Simulation summary

## BIr<sub>3</sub>Pt<sub>2</sub> in R3m, rhombohedral
DFT (r2SCAN) results
cell volume per atom: 13.4 Å³/atom

## Bi2IBr in C2/m
r²SCAN+rVV10 results
cell volume per atom: 37.9 Å³/atom

## LaCdAsI2 in R3m
r²SCAN+rVV10 results
cell volume per atom: 35.4 Å³/atom

## Ba<sub>2</sub>O<sub>6</sub>SbTa in R3, rhombohedral
hybrid DFT (HSE06) results
cell volume per atom: 16.4 Å³/atom

## Cs7GaP8O24 in P1
r²SCAN+rVV10 results
cell volume per atom: 17.8 Å³/atom

## LuRh<sub>2</sub>Sn in Fm-3m, cubic
DFT (r2SCAN) results
cell volume per atom: 17.4 Å³/atom

## CaSiSr in Pnma, orthorhombic
hybrid DFT (HSE06) results
cell volume per atom: 30.4 Å³/atom
observed: volume = 30.63 Å³/atom (diffraction)

## N<sub>2</sub>RaTi in P4/nmm, tetragonal
DFT (r2SCAN) results
cell volume per atom: 16.9 Å³/atom

## CsInSe<sub>2</sub> in I4/mcm, tetragonal
r²SCAN+rVV10 results
cell volume per atom: 32.7 Å³/atom

## F<sub>3</sub>H<sub>2</sub>NZn<sub>2</sub> in Pc, monoclinic
r²SCAN+rVV10 results
cell volume per atom: 10.5 Å³/atom

## CdGaPS in R3m, rhombohedral
DFT (r2SCAN) results
cell volume per atom: 22.5 Å³/atom

## KPd<sub>3</sub>Si<sub>2</sub> in Imma, orthorhombic
DFT (r2SCAN) results
cell volume per atom: 17.5 Å³/atom